First-principles data

Compound, Symmetry, Theory, Volume per atom [A^3/atom], experimental value
Eu5Bi3, "P63/mcm, hexagonal", r2SCAN+rVV10, 34, volume = 36.20 Å³/atom (diffraction)
Li3Bi2NpSe6, "C2/m, monoclinic", r2SCAN, 25, -
Hf4WIn3, "P4/mmm, tetragonal", r2SCAN, 21, -
Pd2PtCu2Au2, C2/m, r2SCAN, 15, -
Y4SiSe3, Cmmm, r2SCAN, 24, -
HfTi2Ni2Pd2As4, "Pm, monoclinic", r2SCAN, 16, -
TiVGeC, "P-3m1, trigonal", r2SCAN, 12, -
K3Cu2VCl9, P-3m1, r2SCAN+U, 23, -
Cs3VBr6, R-3c, r2SCAN+U+rVV10, 40, -
Pd5CuP, "P4/mmm, tetragonal", r2SCAN, 15, -
Y8CoZn2, "C2/m, monoclinic", r2SCAN, 27, -
Zr5InBi3, "P63/mcm, hexagonal", r2SCAN, 23, -